Q: What does DFT-HSE06 give for half-Heusler TiIrAs (space group F-43m) (at 8 GPa) (remark: without LO-TO splitting)?
A: The highest Γ-point phonon frequency is 283 cm⁻¹.

Q: What does r²SCAN+rVV10 give for rhombohedral lanthanum iron oxide (under uniaxial strain of -1% in the [0001] direction) (remark: doubtful: the average over energy may be far from the value at the Fermi level itself, and can even change the other way)?
A: The electronic density of states near the Fermi level (within about 0.2 eV) is 0.237 states/eV per atom.

Q: What does DFT-r2SCAN give for B2PSb (space group R3m) ((11-20)-plane biaxial strain: +3%)?
A: The a is 3.541 Å, the c is 17.59 Å, the ρ is 4.636 g cm⁻³, the average nearest-neighbor distance ⟨d_NN⟩ is 2.062 Å, the shortest P–neighbor distance in the first coordination shell is 1.970 Å and the longest P bond length in the first coordination shell is 2.168 Å.

Task: estimate the rVV10 result for Ta2Se (space group P4/nmm) (+3% biaxial strain in the (001) plane) (remark: without LO-TO splitting).
Answer: highest Γ-point phonon frequency 209 cm⁻¹

Q: What does PET-MAD-S 1.6 (machine-learned potential) give for Au2In2S3Se (space group C2) (remark: without LO-TO splitting)?
A: The highest Γ-point phonon frequency is 336 cm⁻¹.

Task: estimate the PET-OMat-S (machine-learned potential) result for MgCdAs4 (space group P2221) (superlattice, 2/2 stacking).
Answer: G_VRH 15.61 GPa, Young's modulus E in the Hill approximation 40.57 GPa, ν_VRH 0.299, longitudinal acoustic velocity (polycrystalline average) 3.406 km/s, polycrystalline shear wave velocity 1.824 km/s and Debye temperature from elastic constants 205.4 K

Task: estimate the DSH result for germanous oxide (space group P213).
Answer: calculated bandgap energy 3.8 eV

Task: estimate the DFT-PBEsol result for CaZn2As2 (space group P-3m1).
Answer: a 4.125 Å, c 6.914 Å, ρ 5.227 g cm⁻³, average nearest-neighbor distance ⟨d_NN⟩ 2.598 Å, shortest Zn–neighbor distance in the first coordination shell 2.504 Å and longest Zn bond length in the first coordination shell 2.583 Å
Experiment gives it a = 4.162, c = 7.01 Å (diffraction) and a density of 5.06 g/cm³ (CaAl2Si2 type, X-ray density, X-ray diffraction).